Computed values

| formula | space group | system | functional | remark | highest phonon wavenumber at q = 0 (without LO–TO splitting) [cm-1] | observed |
|---|---|---|---|---|---|---|
| CsPbGaCl6 | No. 149 | in the CsPbInCl6 lattice | DFT-PBEsol | without LO-TO splitting | 260 | - |
| ordered CdSe0.2Te0.8 | No. 82 | - | DFT-r2SCAN | without LO-TO splitting | 171 | - |
| ZrAuCu2 | No. 25 | - | PET-MAD-S 1.6 (machine-learned potential) | doubtful: it relaxed to a cell whose proportions differ from the given one's by over 8%; without LO-TO splitting | 188 | - |
| CaHgBr2 | No. 166 | - | PET-OMAD-S (machine-learned potential) | without LO-TO splitting | 236 | - |
| TaTiVN3 | No. 174 | - | SevenNet-0 (machine-learned potential) | without LO-TO splitting | 574 | - |
| Ni2GeO4 | No. 227 | 8 GPa | DFT-PBEsol | without LO-TO splitting | 713 | - |
| Si2N2O | No. 36 | - | DFT-PBEsol | without LO-TO splitting | 1059 | - |
| ordered PtSe1.2Te0.8 | No. 156 | - | HSE06+D3(BJ) | without LO-TO splitting | 227 | - |
| CaGeI4 | No. 12 | - | vdW-DF2 | without LO-TO splitting | 185 | - |
| MgAg2Sn | P4/mmm | - | PET-OMAD-S (machine-learned potential) | without LO-TO splitting | 226 | - |
| monoclinic Ba2BiSbO6 | - | - | DFT-PBEsol | without LO-TO splitting | 655 | - |
| KSnAs | No. 160 | - | DFT-PBEsol | without LO-TO splitting | 216 | - |
| Sn2Pt2S6TeSe | Cm | - | r2SCAN+D3(BJ) | without LO-TO splitting | 336 | - |
| ordered Ca2Se0.5S2.5 | No. 8 | in the Ba4SeS5 lattice | DFT-PBEsol | without LO-TO splitting | 360 | - |
| zinc blende ZnS | No. 216 | +2% uniaxial deformation along [001] | DFT-r2SCAN | without LO-TO splitting | 273 | unstrained ZnS (F-43m): highest zone-centre phonon 278 cm⁻¹ (at 16 K, by Raman scattering) |
| AsSeCl | C2/m | at 2 GPa | PET-MAD-S 1.6+D3(BJ) (machine-learned potential) | without LO-TO splitting | 280 | - |
| PbO2 | No. 58 | - | DFT-PBEsol | without LO-TO splitting | 614 | PbO2 (P42/mnm): highest zone-centre phonon 653 cm⁻¹ (Raman) |
| rock salt ZnO | - | - | rigid-ion Morse (force field) | without LO-TO splitting | 332 | ZnO (P63mc): highest zone-centre phonon 551.7 cm⁻¹ (single crystal, 10 K, inelastic neutron scattering) |
| n = 3 Ruddlesden-Popper Ba4Pb3O10 | - | - | DFT-PBEsol | without LO-TO splitting | 608 | - |
| Ti3Ir2NiZn3 | No. 189 | - | MACE-MPA-0 (machine-learned potential) | without LO-TO splitting | 226 | - |
| Au2N2C2SO | No. 6 | - | rVV10 | without LO-TO splitting | 2166 | - |
| Re3SnS6Se2 | No. 156 | - | r2SCAN+D3(BJ) | without LO-TO splitting | 410 | - |
| Ca3N2 | No. 164 | biaxially strained by +2.4% in the (10-10) plane, cell otherwise fixed | SOGGA | without LO-TO splitting | 395 | - |
| GeBiO2I | No. 107 | - | AM05 | without LO-TO splitting | 410 | - |